DFT (PBEsol) gives GeSi$_5$ (Imm2, orthorhombic) (+2% strain applied along the [001] axis) a distance from germanium to the furthest atom in its first coordination sphere of 2.416 Å and a mean ε$_{trans}$ of -0.544 %.
DFT (PBE) predicts that AlGaSnO$_5$ (P2/m, monoclinic) has a mean Al-site bond distance (CN = 6) of 1.974 Å.
SevenNet-l3i5 (machine-learned potential) gives WCo$_3$Si$_4$ (R3, rhombohedral) an atomic volume of 12.1 A^3/atom.
Experiment gives unstrained Ge (Fd-3m) a volume of 22.63 Å³/atom (diffraction). Tersoff (force field) gives 4H-Ge (-1% isotropic strain within the (0001) plane) an atomic volume of 22.3 A^3/atom.
DFT (PBEsol) predicts that Ta$_3$NbO$_{10}$ (Pm, monoclinic) has a cell length a of 3.842 Å, a lattice parameter b of 3.861 Å, a unit-cell parameter c of 13.02 Å, a ρ$_{calc}$ of 6.841 g/cm^3, a mean NN distance of 1.930 Å and an interaxial angle β in the conventional cell of 90.24 °.
In experiments on NiFe (P4/mmm), the volume is 11.49 Å³/atom (diffraction). CHGNet 0.3.0 (machine-learned potential) gives L10 NiFe (P4/mmm) an atomic volume of 11.2 A^3/atom.
PET-OMat-S (machine-learned potential) predicts that Cd$_3$In (Pm$\bar{3}$m, cubic) (remark: without LO-TO splitting) has a highest-frequency Γ mode without LO–TO splitting of 106 1/cm.
PET-OMAD-S (machine-learned potential) gives La8Te (P-62m) an atomic volume of 34.0 A^3/atom.